Relaxed structures from a DFT study of interstitial Mo in Sc2O3 (Ia-3)

They can include metastable forms and reference structures, such as a clean host or a free molecule. Learned potentials proposed many of the starting structures, and made any amorphous part.

A periodic cell (MoO48Sc32, charge +4, atomic moments summing to 1.9 μB), relaxed in r2SCAN with forces of up to 0.20 eV/Å left:
81
Lattice="0 0 -9.8336 0 9.8336 0 9.8336 0 0" pbc="T T T"
Sc 2.595 7.931 -9.686
Sc 9.495 4.621 -9.529
O 6.271 3.682 -8.951
O 1.258 6.202 -9.027
O 3.48 1.336 -8.921
O 8.407 8.584 -8.944
O 8.863 1.444 -8.598
O 5.777 6.366 -8.592
O 6.163 1.001 -8.472
O 0.932 3.487 -8.514
O 3.582 4.03 -8.504
O 4.017 8.554 -8.502
O 1.269 8.931 -8.487
O 8.44 5.918 -8.445
Sc 4.875 2.503 -7.749
Sc 9.772 7.433 -7.747
Sc 7.666 0.043 -7.43
Sc 2.776 0.082 -7.366
Sc 2.094 4.934 -7.387
Sc 6.937 4.958 -7.397
Sc 9.792 2.449 -7.024
Sc 4.899 7.422 -7.033
O 8.526 4.032 -6.369
O 3.6 5.895 -6.356
O 1.24 0.966 -6.33
O 6.151 8.952 -6.349
O 3.932 1.43 -6.236
O 5.838 3.556 -6.249
O 0.92 6.337 -6.236
O 8.839 8.488 -6.243
O 8.381 1.332 -5.909
O 1.367 3.668 -5.856
O 6.292 6.25 -5.886
O 3.452 8.578 -5.85
Sc 4.869 0.045 -4.953
Sc 9.746 0.103 -5.003
Sc 2.42 2.107 -4.959
Sc 7.332 2.84 -4.96
Sc 4.933 4.942 -4.996
Sc 9.798 4.905 -5.004
Sc 2.47 7.041 -4.984
Sc 7.263 7.816 -5.001
O 3.569 3.588 -4.105
O 6.277 1.316 -4.019
O 8.446 6.343 -4.019
O 1.225 8.519 -4.03
O 0.888 1.411 -3.66
O 8.864 3.601 -3.666
O 3.959 6.278 -3.677
O 5.783 8.473 -3.661
O 6.186 4.018 -3.564
O 8.456 8.998 -3.595
O 3.572 0.944 -3.545
O 1.264 5.931 -3.385
Mo 9.686 7.514 -3.06
Sc 4.929 2.439 -2.869
Sc 2.959 4.772 -2.664
Sc 6.958 0.037 -2.48
Sc 2.068 0.055 -2.489
Sc 7.665 4.936 -2.494
Sc 9.773 2.47 -2.164
Sc 4.86 7.431 -2.16
O 8.507 0.966 -1.439
O 3.946 3.546 -1.361
O 6.155 5.919 -1.435
O 8.957 6.325 -1.366
O 0.877 8.311 -1.396
O 3.559 8.953 -1.359
O 5.816 1.423 -1.329
O 1.211 4.108 -1.337
Sc 1.201 6.152 -1.247
O 1.348 1.31 -1
O 8.334 3.634 -0.996
O 3.315 6.261 -1.023
O 6.24 8.585 -0.974
Sc 4.905 0.088 -0.024
Sc 9.761 0.053 -0.03
Sc 7.294 2.108 -0.037
Sc 2.444 2.82 -0.029
Sc 4.888 4.942 -0.029
Sc 7.291 7.097 -0.034

A periodic cell (MoO48Sc32, charge +3, atomic moments summing to 2.7 μB), relaxed in r2SCAN with forces of up to 0.16 eV/Å left:
81
Lattice="0 0 -9.8336 0 9.8336 0 9.8336 0 0" pbc="T T T"
Sc 4.879 0.016 -9.787
Sc 2.44 2.841 -9.776
Sc 4.887 4.946 -9.814
Sc 9.816 4.974 -9.806
Sc 7.343 7.054 -9.781
Sc 2.443 7.749 -9.814
Sc 0.017 9.832 -9.823
Sc 7.372 2.132 -9.581
O 3.505 1.316 -8.873
O 6.295 3.662 -8.853
O 1.358 6.228 -8.896
O 8.435 8.572 -8.913
O 8.921 1.377 -8.53
O 0.894 3.557 -8.545
O 5.823 6.331 -8.529
O 3.969 8.474 -8.532
O 6.18 0.966 -8.386
O 3.602 4.009 -8.429
O 8.516 5.885 -8.431
O 1.272 8.922 -8.447
Sc 4.855 2.49 -7.703
Sc 9.821 7.396 -7.722
Sc 2.793 0.008 -7.363
Sc 2.083 4.945 -7.369
Sc 6.99 4.986 -7.367
Sc 7.72 9.801 -7.366
Sc 0.022 2.463 -7.029
Sc 4.887 7.389 -7.008
O 1.275 0.945 -6.304
O 8.531 3.989 -6.346
O 3.604 5.864 -6.286
O 6.195 8.901 -6.301
O 3.983 1.396 -6.187
O 5.793 3.575 -6.204
O 0.907 6.313 -6.199
O 8.887 8.457 -6.203
O 8.417 1.29 -5.882
O 1.373 3.637 -5.859
O 6.275 6.214 -5.818
O 3.52 8.561 -5.836
Sc 7.341 2.819 -5.153
Sc 2.434 2.112 -4.958
Sc 7.369 7.73 -4.951
Sc 9.825 0.007 -4.918
Sc 9.832 4.935 -4.944
Sc 4.86 4.952 -4.909
Sc 2.437 7.037 -4.919
Sc 4.898 9.816 -4.926
O 3.459 3.65 -3.96
O 8.455 6.231 -4.014
O 1.377 8.555 -3.982
O 6.371 1.307 -3.87
O 0.951 1.415 -3.634
O 8.774 3.46 -3.618
O 3.946 6.327 -3.61
O 5.842 8.413 -3.625
O 3.601 0.913 -3.549
O 1.263 5.847 -3.531
O 8.54 8.879 -3.512
O 6.187 3.897 -3.438
Sc 4.654 2.459 -2.792
Sc 0.031 7.395 -2.815
Sc 7.703 5.179 -2.464
Sc 2.099 9.81 -2.463
Mo 7.354 2.477 -2.449
Sc 2.776 4.975 -2.436
Sc 7.011 9.606 -2.434
Sc 0.224 2.494 -2.107
Sc 4.847 7.39 -2.084
O 8.524 1.056 -1.465
O 1.276 4.041 -1.351
O 6.172 5.907 -1.388
O 3.616 8.94 -1.369
O 5.936 1.49 -1.281
O 3.926 3.537 -1.264
O 8.868 6.376 -1.274
O 0.93 8.458 -1.288
O 8.342 3.645 -1.029
O 1.417 1.3 -0.937
O 3.5 6.23 -0.918
O 6.257 8.554 -0.885

A periodic cell (MoO48Sc32, charge +4, atomic moments summing to 1.8 μB), relaxed in r2SCAN with forces of up to 0.11 eV/Å left:
81
Lattice="0 0 -9.8336 0 9.8336 0 9.8336 0 0" pbc="T T T"
O 6.29 3.643 -8.953
O 3.528 1.293 -8.917
O 1.452 6.189 -8.882
O 8.265 8.544 -8.772
O 8.887 1.432 -8.56
O 5.993 6.489 -8.557
O 3.927 8.436 -8.578
O 6.187 0.993 -8.453
O 0.965 3.511 -8.539
O 3.65 4.008 -8.474
O 1.276 8.937 -8.476
O 8.56 5.974 -8.265
Sc 4.867 2.463 -7.747
Sc 0.292 7.373 -7.697
Sc 2.793 0.047 -7.403
Sc 7.698 0.277 -7.376
Sc 7.07 4.623 -7.387
Sc 2.141 4.854 -7.363
Mo 7.386 7.366 -7.381
Sc 4.642 7.36 -7.065
Sc 0.068 2.437 -7.017
O 6.208 8.759 -6.497
O 1.284 0.891 -6.291
O 8.582 3.908 -6.311
O 3.659 5.795 -6.287
O 3.97 1.389 -6.226
O 5.883 3.465 -6.203
O 1.009 6.297 -6.185
O 8.775 8.245 -6.205
O 6.505 6.19 -5.991
O 3.484 8.547 -5.883
O 8.48 1.256 -5.81
O 1.409 3.607 -5.849
Sc 4.868 0.019 -4.92
Sc 2.46 2.094 -4.916
Sc 7.404 2.776 -4.87
Sc 0.034 4.884 -4.899
Sc 4.923 4.85 -4.897
Sc 2.481 7.002 -4.866
Sc 0.037 9.83 -4.862
Sc 7.376 7.68 -4.64
O 6.295 1.267 -4.023
O 3.554 3.614 -3.998
O 1.408 8.521 -3.967
O 8.454 6.169 -3.925
O 5.813 8.464 -3.657
O 3.632 0.919 -3.55
O 0.936 1.365 -3.629
O 8.918 3.507 -3.623
O 4.024 6.276 -3.647
O 6.229 3.953 -3.526
O 1.31 5.834 -3.525
O 8.562 8.867 -3.483
Sc 4.921 2.443 -2.821
Sc 0.06 7.346 -2.791
Sc 2.112 -0.001 -2.459
Sc 7.021 0.051 -2.477
Sc 7.751 4.85 -2.453
Sc 2.822 4.899 -2.472
Sc 0.017 2.457 -2.11
Sc 4.876 7.386 -2.139
O 8.541 0.947 -1.404
O 1.303 3.982 -1.38
O 6.207 5.866 -1.447
O 3.626 8.899 -1.406
O 5.852 1.392 -1.306
O 4.001 3.536 -1.302
O 8.954 6.272 -1.272
O 0.912 8.456 -1.283
O 3.529 6.211 -0.963
O 6.316 8.564 -1.007
O 1.383 1.285 -0.934
O 8.475 3.633 -0.908
Sc 7.393 7.053 -0.288
Sc 7.367 2.124 -0.059
Sc 4.9 4.903 -0.065
Sc 2.456 7.732 -0.065
Sc 0.015 0.049 -0.035
Sc 4.902 0.015 -0.031
Sc 2.473 2.805 -0.016
Sc 0.066 4.882 -0.011

A periodic cell (MoO48Sc32, charge +3, atomic moments summing to 2.7 μB), relaxed in r2SCAN with forces of up to 0.18 eV/Å left:
81
Lattice="0 0 -9.8336 0 9.8336 0 9.8336 0 0" pbc="T T T"
O 3.522 1.294 -8.907
O 6.276 3.619 -8.94
O 1.44 6.2 -8.886
O 8.363 8.542 -8.793
O 3.945 8.435 -8.558
O 8.888 1.438 -8.549
O 0.95 3.523 -8.535
O 3.636 4.004 -8.457
O 5.955 6.387 -8.542
O 1.297 8.938 -8.473
O 6.191 0.971 -8.436
O 8.543 5.953 -8.36
Sc 4.866 2.456 -7.74
Sc 0.243 7.391 -7.72
Sc 2.795 0.042 -7.388
Sc 7.721 0.244 -7.358
Sc 7.029 4.67 -7.392
Sc 2.119 4.872 -7.362
Mo 7.375 7.374 -7.375
Sc 0.05 2.46 -7.009
Sc 4.672 7.356 -7.029
O 6.207 8.795 -6.389
O 1.279 0.91 -6.293
O 8.557 3.943 -6.313
O 3.619 5.809 -6.276
O 3.966 1.392 -6.213
O 5.862 3.476 -6.199
O 0.97 6.313 -6.19
O 8.795 8.362 -6.207
O 6.387 6.206 -5.956
O 3.477 8.549 -5.863
O 8.474 1.295 -5.809
O 1.394 3.621 -5.842
Sc 0.018 -0.001 -4.877
Sc 4.879 0.017 -4.916
Sc 2.453 2.103 -4.906
Sc 7.387 2.794 -4.873
Sc 0.007 4.907 -4.907
Sc 4.916 4.878 -4.899
Sc 2.456 7.008 -4.867
Sc 7.358 7.719 -4.673
O 6.294 1.278 -4.004
O 3.54 3.624 -3.987
O 1.394 8.534 -3.966
O 8.435 6.191 -3.945
O 0.928 1.377 -3.623
O 8.906 3.52 -3.622
O 4.005 6.293 -3.636
O 5.81 8.473 -3.621
O 3.624 0.929 -3.538
O 6.214 3.966 -3.523
O 1.294 5.842 -3.522
O 8.549 8.885 -3.477
Sc 4.909 2.453 -2.813
Sc 0.042 7.36 -2.796
Sc 2.102 0.008 -2.454
Sc 7.009 0.05 -2.456
Sc 2.811 4.907 -2.462
Sc 7.742 4.865 -2.459
Sc 0.008 2.462 -2.102
Sc 4.875 7.388 -2.12
O 8.536 0.949 -1.392
O 1.292 3.986 -1.377
O 6.2 5.863 -1.438
O 3.622 8.907 -1.395
O 5.843 1.395 -1.293
O 3.988 3.539 -1.292
O 8.94 6.276 -1.295
O 0.912 8.455 -1.28
O 3.523 6.213 -0.95
O 6.315 8.557 -0.971
O 1.377 1.291 -0.928
O 8.455 3.636 -0.911
Sc 7.393 7.028 -0.242
Sc 2.461 7.74 -0.05
Sc 0 0.036 -0.017
Sc 4.908 0.007 -0.008
Sc 7.363 2.119 -0.042
Sc 2.461 2.812 -0.009
Sc 0.037 4.898 0
Sc 4.9 4.915 -0.037

A periodic cell (MoO96Sc64, charge +4, atomic moments summing to 1.9 μB), relaxed in r2SCAN:
161
Lattice="-9.8336 -9.8336 0 -9.8336 0 -9.8336 0 -9.8336 -9.8336" pbc="T T T"
O -11.287 -11.175 -18.7
Mo -18.504 -18.452 -18.459
O -13.816 -13.367 -18.377
O -16.044 -15.679 -18.318
Sc -12.644 -14.766 -17.204
Sc -11.975 -9.867 -17.18
Sc -14.758 -12.294 -16.87
Sc -10.002 -7.143 -16.663
O -8.519 -8.826 -16.467
O -16.041 -13.829 -16.158
O -13.458 -10.778 -16.151
O -15.684 -18.341 -16.044
O -13.839 -16.161 -16.046
O -10.768 -11.216 -16.049
O -18.325 -16.029 -15.674
O -13.362 -13.469 -15.697
O -11.216 -8.505 -15.725
Sc -12.296 -16.867 -14.763
Sc -17.195 -12.639 -14.763
Sc -14.74 -14.741 -14.746
Sc -12.307 -11.963 -14.748
Sc -9.879 -9.871 -14.724
Sc -7.334 -7.702 -14.748
O -8.455 -11.122 -13.861
O -13.361 -18.377 -13.814
O -16.156 -16.043 -13.84
O -11.232 -13.463 -13.812
O -13.352 -8.553 -13.823
O -8.888 -8.438 -13.565
O -10.781 -16.149 -13.465
O -15.69 -13.363 -13.471
O -13.806 -11.234 -13.467
O -10.776 -6.309 -13.47
O -13.468 -15.693 -13.366
O -18.371 -13.807 -13.36
O -8.553 -13.82 -13.358
O -11.118 -10.76 -13.377
O -6.208 -8.887 -13.37
Sc -9.832 -12.3 -12.65
Sc -14.76 -17.199 -12.648
Sc -16.862 -14.758 -12.295
Sc -11.96 -14.742 -12.31
Sc -12.649 -9.833 -12.297
Sc -7.721 -9.843 -12.309
Sc -2.857 -9.843 -12.329
Sc -11.944 -4.922 -12.285
Sc -9.869 -17.179 -11.977
Sc -14.744 -12.306 -11.96
Sc -9.837 -7.38 -11.965
Sc -4.923 -12.292 -11.944
O -11.173 -18.711 -11.274
O -8.526 -15.702 -11.244
O -13.463 -13.808 -11.236
O -18.69 -11.299 -11.187
O -16.047 -10.765 -11.219
O -6.202 -10.776 -11.236
O -11.136 -8.892 -11.244
O -8.551 -5.859 -11.243
O -10.765 -13.369 -11.123
O -8.893 -11.237 -11.144
O -13.848 -8.455 -11.126
O -3.997 -8.434 -11.128
O -5.862 -6.307 -11.138
O -10.772 -3.491 -11.117
O -11.224 -16.047 -10.775
O -16.144 -13.463 -10.782
O -6.313 -13.471 -10.778
O -13.373 -11.118 -10.765
O -3.498 -11.122 -10.773
O -8.447 -8.555 -10.816
O -11.228 -6.203 -10.778
Sc -7.226 -16.653 -9.981
Sc -9.869 -14.726 -9.867
Sc -17.178 -11.974 -9.862
Sc -14.73 -9.866 -9.87
Sc -2.529 -7.705 -9.884
Sc -12.297 -12.646 -9.836
Sc -7.383 -11.956 -9.844
Sc -9.843 -9.841 -9.848
Sc -4.926 -9.849 -9.832
Sc -12.302 -7.722 -9.845
Sc -7.381 -7.041 -9.849
Sc -9.827 -4.925 -9.847
Sc -4.929 -4.928 -9.848
Sc -12.332 -2.862 -9.838
O -8.442 -13.534 -8.894
O -11.239 -11.135 -8.897
O -6.304 -8.558 -8.901
O -13.369 -6.212 -8.891
O -3.528 -6.21 -8.911
O -8.451 -3.583 -8.884
O -16.413 -8.556 -8.839
O -13.817 -13.362 -8.554
O -5.859 -11.239 -8.556
O -0.784 -8.511 -8.589
O -10.807 -8.449 -8.559
O -8.897 -6.311 -8.561
O -8.883 -16.346 -8.547
O -11.125 -13.848 -8.455
O -15.68 -11.252 -8.525
O -8.556 -10.801 -8.454
O -3.569 -8.881 -8.459
O -6.207 -5.863 -8.454
O -8.558 -0.83 -8.524
O -13.548 -8.892 -8.441
O -11.123 -3.995 -8.434
Sc -9.845 -12.296 -7.725
Sc -14.75 -7.353 -7.705
Sc -4.932 -7.383 -7.729
Sc -9.864 -2.519 -7.708
Sc -11.961 -9.839 -7.385
Sc -7.04 -9.843 -7.385
Sc -7.726 -4.937 -7.385
Sc -2.857 -4.901 -7.395
Sc -7.708 -14.727 -7.349
Sc -16.653 -10.039 -7.225
Sc -9.845 -7.384 -7.043
Sc -4.869 -2.527 -6.999
O -13.467 -10.781 -6.311
O -8.557 -8.899 -6.306
O -11.135 -5.866 -6.309
O -6.211 -4 -6.311
O -8.888 -13.357 -6.208
O -10.777 -11.228 -6.203
O -5.86 -8.45 -6.211
O -3.99 -6.316 -6.215
O -1.364 -5.727 -6.234
O -8.907 -3.531 -6.21
O -6.302 -11.132 -5.867
O -11.239 -8.553 -5.862
O -8.451 -6.211 -5.862
O -3.523 -3.635 -5.848
O -6.244 -1.368 -5.757
Sc -12.287 -11.942 -4.923
Sc -9.847 -9.827 -4.927
Sc -4.926 -9.843 -4.931
Sc -7.382 -7.727 -4.933
Sc -2.516 -7.001 -4.876
Sc -9.845 -4.931 -4.931
Sc -4.926 -4.932 -4.925
Sc -0.003 -4.856 -4.86
Sc -7.391 -2.859 -4.904
Sc -4.871 -0.009 -4.871
O -8.431 -11.12 -4
O -6.312 -6.216 -3.991
O -1.406 -3.623 -3.968
O -8.88 -8.455 -3.572
O -5.851 -3.531 -3.632
O -3.972 -1.407 -3.626
O -11.116 -10.77 -3.496
O -6.206 -8.91 -3.531
O -3.631 -5.855 -3.522
Sc -9.839 -12.328 -2.862
Sc -4.906 -7.392 -2.849
Sc -7.705 -9.874 -2.524
Sc -7.005 -4.883 -2.513
O -3.628 -3.978 -1.403
O -5.768 -6.26 -1.348
O -8.539 -8.581 -0.784
Sc -0.319 -0.363 -0.34
Sc -4.874 -4.878 -0.007

A periodic cell (MoO96Sc64, charge +2, atomic moments summing to 1.8 μB), relaxed in r2SCAN with forces of up to 0.12 eV/Å left:
161
Lattice="-9.8336 -9.8336 0 -9.8336 0 -9.8336 0 -9.8336 -9.8336" pbc="T T T"
O -11.244 -11.146 -18.667
O -13.736 -13.296 -18.375
O -16.033 -15.662 -18.278
Sc -12.639 -14.916 -17.216
Mo -12.292 -12.291 -17.209
Sc -11.944 -9.667 -17.202
Sc -14.982 -12.298 -16.843
Sc -9.814 -7.361 -16.849
O -13.468 -10.859 -16.161
O -16.068 -13.844 -16.118
O -8.551 -8.921 -16.139
O -15.696 -18.269 -16.041
O -13.813 -16.173 -16.03
O -10.847 -11.286 -16.043
O -13.339 -13.437 -15.751
O -18.274 -16.051 -15.686
O -11.204 -8.534 -15.658
Sc -12.281 -16.875 -14.731
Sc -14.752 -14.773 -14.735
Sc -17.241 -12.659 -14.72
Sc -9.821 -9.835 -14.731
Sc -7.376 -7.734 -14.747
Sc -12.322 -11.94 -14.518
O -13.361 -18.375 -13.815
O -16.135 -16.037 -13.823
O -11.237 -13.471 -13.783
O -8.445 -11.13 -13.812
O -13.364 -8.553 -13.829
O -10.766 -16.143 -13.46
O -15.672 -13.359 -13.464
O -8.909 -8.455 -13.467
O -10.767 -6.318 -13.458
O -13.458 -15.687 -13.358
O -18.373 -13.821 -13.356
O -8.546 -13.816 -13.355
O -13.851 -11.195 -13.422
O -6.211 -8.894 -13.359
O -11.121 -10.771 -13.319
Sc -14.757 -17.213 -12.644
Sc -9.81 -12.306 -12.617
Sc -16.849 -14.754 -12.291
Sc -11.941 -14.765 -12.265
Sc -12.657 -9.802 -12.258
Sc -7.726 -9.828 -12.29
Sc -2.808 -9.818 -12.319
Sc -11.925 -4.949 -12.326
Sc -4.939 -12.278 -11.966
Sc -9.824 -17.205 -11.94
Sc -14.759 -12.294 -11.917
Sc -9.828 -7.378 -11.936
O -11.124 -18.73 -11.227
O -8.538 -15.69 -11.224
O -13.46 -13.807 -11.229
O -16.043 -10.762 -11.227
O -6.203 -10.768 -11.228
O -11.125 -8.882 -11.224
O -8.544 -5.847 -11.219
O -10.731 -3.555 -11.162
O -10.765 -13.362 -11.111
O -18.744 -11.224 -11.119
O -8.896 -11.223 -11.123
O -13.815 -8.432 -11.126
O -3.982 -8.441 -11.124
O -5.855 -6.308 -11.127
O -11.221 -16.041 -10.77
O -16.142 -13.458 -10.779
O -6.305 -13.454 -10.771
O -13.359 -11.114 -10.762
O -3.512 -11.112 -10.801
O -8.44 -8.542 -10.776
O -11.218 -6.197 -10.756
Sc -12.261 -2.81 -10.066
Sc -17.176 -11.925 -9.863
Sc -2.468 -7.707 -9.854
Sc -9.831 -19.643 -9.85
Sc -7.374 -16.85 -9.837
Sc -14.744 -14.748 -9.833
Sc -9.833 -14.747 -9.827
Sc -12.289 -12.638 -9.827
Sc -7.399 -11.941 -9.844
Sc -14.746 -9.829 -9.827
Sc -9.84 -9.831 -9.829
Sc -4.926 -9.824 -9.844
Sc -12.289 -7.732 -9.836
Sc -7.37 -7.025 -9.842
Sc -9.807 -4.935 -9.84
O -8.437 -13.461 -8.89
O -11.23 -11.117 -8.892
O -16.143 -8.532 -8.898
O -6.311 -8.546 -8.902
O -13.379 -6.216 -8.926
O -3.526 -6.201 -8.902
O -8.39 -3.639 -8.898
O -5.887 -11.226 -8.55
O -0.936 -8.41 -8.555
O -8.887 -16.148 -8.542
O -13.812 -13.357 -8.548
O -15.683 -11.22 -8.549
O -10.775 -8.433 -8.543
O -8.894 -6.307 -8.541
O -8.515 -0.906 -8.466
O -11.12 -13.809 -8.436
O -8.556 -10.766 -8.446
O -13.465 -8.889 -8.439
O -3.639 -8.881 -8.44
O -6.202 -5.859 -8.444
O -11.116 -3.892 -8.424
Sc -9.838 -12.288 -7.721
Sc -14.77 -7.388 -7.735
Sc -4.924 -7.359 -7.727
Sc -9.602 -2.451 -7.741
Sc -7.749 -14.762 -7.378
Sc -16.835 -9.821 -7.372
Sc -11.945 -9.832 -7.372
Sc -7.055 -9.803 -7.391
Sc -7.694 -4.946 -7.36
Sc -2.806 -4.916 -7.378
Sc -9.825 -7.391 -7.023
Sc -4.912 -2.461 -7.029
O -13.463 -10.773 -6.314
O -8.548 -8.89 -6.307
O -11.11 -5.868 -6.311
O -1.285 -5.859 -6.311
O -6.194 -3.984 -6.304
O -8.901 -13.363 -6.2
O -10.772 -11.225 -6.202
O -5.855 -8.443 -6.209
O -3.974 -6.317 -6.207
O -8.864 -3.523 -6.2
O -6.36 -11.111 -5.852
O -3.52 -3.631 -5.858
O -6.313 -1.289 -5.859
O -11.222 -8.548 -5.849
O -8.438 -6.204 -5.848
Sc -12.294 -11.945 -4.922
Sc -14.75 -9.836 -4.923
Sc -9.839 -9.835 -4.917
Sc -4.942 -9.816 -4.911
Sc -7.379 -7.725 -4.908
Sc -2.46 -7.017 -4.915
Sc -9.823 -4.925 -4.906
Sc -4.909 -4.919 -4.921
Sc -0.003 -4.921 -4.923
Sc -7.351 -2.809 -4.905
O -8.441 -11.125 -3.971
O -6.308 -6.209 -3.974
O -1.39 -3.635 -3.988
O -8.893 -8.442 -3.624
O -5.854 -3.527 -3.627
O -3.985 -1.387 -3.639
O -11.123 -10.776 -3.521
O -6.204 -8.905 -3.532
O -3.623 -5.868 -3.526
Sc -9.824 -12.289 -2.833
Sc -4.92 -7.372 -2.814
Sc -7.732 -9.83 -2.459
Sc -7.022 -4.923 -2.459
O -3.628 -3.979 -1.431
O -5.839 -6.295 -1.284
O -8.447 -8.547 -0.928
Sc -4.929 -4.915 -0.019

A periodic cell (MoO96Sc64), relaxed in r2SCAN with forces of up to 0.15 eV/Å left:
161
Lattice="-9.8336 -9.8336 0 -9.8336 0 -9.8336 0 -9.8336 -9.8336" pbc="T T T"
O -11.181 -11.134 -18.705
O -13.789 -13.403 -18.368
O -16.039 -15.686 -18.273
Sc -12.633 -14.872 -17.193
Mo -12.289 -12.297 -17.205
Sc -11.95 -9.71 -17.224
Sc -14.874 -12.276 -16.867
Sc -9.824 -7.362 -16.852
O -16.08 -13.833 -16.126
O -13.45 -10.795 -16.098
O -8.544 -8.898 -16.145
O -15.693 -18.277 -16.038
O -13.817 -16.182 -16.021
O -10.793 -11.181 -16.048
O -18.277 -16.041 -15.686
O -13.403 -13.453 -15.71
O -11.209 -8.504 -15.667
Sc -14.756 -14.75 -14.754
Sc -9.837 -9.829 -14.752
Sc -7.378 -7.728 -14.751
Sc -12.284 -16.875 -14.73
Sc -17.223 -12.649 -14.741
Sc -14.748 -9.839 -14.747
Sc -12.276 -11.951 -14.628
O -13.363 -18.381 -13.815
O -16.146 -16.039 -13.813
O -11.215 -13.48 -13.771
O -8.435 -11.124 -13.81
O -13.356 -8.545 -13.814
O -10.766 -16.15 -13.455
O -15.687 -13.356 -13.46
O -8.897 -8.439 -13.463
O -10.769 -6.307 -13.46
O -13.46 -15.692 -13.352
O -18.377 -13.816 -13.36
O -8.539 -13.819 -13.35
O -13.833 -11.211 -13.421
O -6.21 -8.895 -13.36
O -11.104 -10.766 -13.319
Sc -14.757 -17.208 -12.647
Sc -9.813 -12.301 -12.626
Sc -16.856 -14.75 -12.294
Sc -11.937 -14.764 -12.277
Sc -12.648 -9.824 -12.277
Sc -7.73 -9.827 -12.294
Sc -2.812 -9.822 -12.306
Sc -11.935 -4.927 -12.306
Sc -4.936 -12.285 -11.955
Sc -9.825 -17.212 -11.936
Sc -14.753 -12.292 -11.93
Sc -9.834 -7.374 -11.94
O -11.122 -18.727 -11.232
O -8.539 -15.691 -11.223
O -13.457 -13.812 -11.228
O -16.039 -10.769 -11.223
O -6.21 -10.766 -11.232
O -11.121 -8.89 -11.223
O -8.545 -5.855 -11.229
O -10.75 -3.541 -11.163
O -10.763 -13.359 -11.109
O -18.73 -11.228 -11.123
O -8.898 -11.221 -11.12
O -13.814 -8.445 -11.123
O -3.983 -8.435 -11.128
O -5.855 -6.308 -11.126
O -11.22 -16.038 -10.768
O -16.14 -13.462 -10.776
O -6.315 -13.461 -10.772
O -13.354 -11.122 -10.759
O -3.534 -11.105 -10.812
O -8.443 -8.541 -10.773
O -11.227 -6.207 -10.77
Sc -12.307 -2.8 -9.956
Sc -2.465 -7.712 -9.852
Sc -7.372 -16.858 -9.833
Sc -14.748 -14.747 -9.838
Sc -9.83 -14.749 -9.829
Sc -12.289 -12.643 -9.83
Sc -17.194 -11.936 -9.843
Sc -7.39 -11.939 -9.845
Sc -14.746 -9.838 -9.829
Sc -9.838 -9.83 -9.831
Sc -4.915 -9.836 -9.831
Sc -12.292 -7.738 -9.837
Sc -7.377 -7.02 -9.841
Sc -14.746 -4.921 -9.831
Sc -9.834 -4.914 -9.839
Sc -9.83 -0.003 -9.828
O -8.44 -13.458 -8.894
O -11.23 -11.121 -8.894
O -16.14 -8.544 -8.897
O -6.316 -8.54 -8.9
O -13.374 -6.247 -8.915
O -3.525 -6.194 -8.904
O -8.402 -3.647 -8.9
O -5.896 -11.216 -8.562
O -0.932 -8.403 -8.563
O -8.89 -16.142 -8.545
O -13.812 -13.355 -8.546
O -15.676 -11.229 -8.545
O -3.646 -8.855 -8.45
O -10.774 -8.44 -8.54
O -8.894 -6.317 -8.544
O -11.132 -3.957 -8.487
O -8.504 -0.919 -8.457
O -11.121 -13.811 -8.438
O -8.557 -10.765 -8.441
O -13.463 -8.909 -8.437
O -6.204 -5.852 -8.446
Sc -9.837 -12.289 -7.725
Sc -14.76 -7.39 -7.731
Sc -4.929 -7.361 -7.729
Sc -9.711 -2.475 -7.716
Sc -7.737 -14.754 -7.375
Sc -16.847 -9.831 -7.375
Sc -11.941 -9.837 -7.371
Sc -7.04 -9.815 -7.383
Sc -7.71 -4.937 -7.367
Sc -2.809 -4.915 -7.379
Sc -9.821 -7.391 -7.02
Sc -4.914 -2.462 -7.024
O -13.463 -10.773 -6.312
O -8.546 -8.9 -6.304
O -11.104 -5.895 -6.299
O -1.287 -5.842 -6.312
O -6.193 -3.986 -6.308
O -8.908 -13.355 -6.205
O -10.772 -11.23 -6.203
O -5.856 -8.435 -6.205
O -3.977 -6.311 -6.21
O -8.855 -3.536 -6.187
O -3.52 -3.63 -5.856
O -6.311 -1.294 -5.856
O -6.348 -11.104 -5.848
O -11.226 -8.558 -5.847
O -8.434 -6.212 -5.849
Sc -9.837 -14.747 -4.921
Sc -12.296 -11.942 -4.919
Sc -9.836 -9.838 -4.912
Sc -7.373 -7.731 -4.909
Sc -2.458 -7.014 -4.913
Sc -9.834 -4.917 -4.916
Sc -4.912 -4.921 -4.918
Sc -7.36 -2.813 -4.903
Sc -4.921 -0.003 -4.921
O -8.444 -11.123 -3.973
O -6.307 -6.211 -3.977
O -1.396 -3.629 -3.991
O -8.895 -8.445 -3.624
O -5.852 -3.531 -3.628
O -3.988 -1.393 -3.64
O -11.127 -10.773 -3.522
O -6.204 -8.898 -3.521
O -3.628 -5.862 -3.527
Sc -9.83 -12.293 -2.82
Sc -4.916 -7.378 -2.81
Sc -7.726 -9.835 -2.456
Sc -7.019 -4.926 -2.455
O -3.646 -3.986 -1.431
O -5.851 -6.313 -1.286
O -8.437 -8.548 -0.936
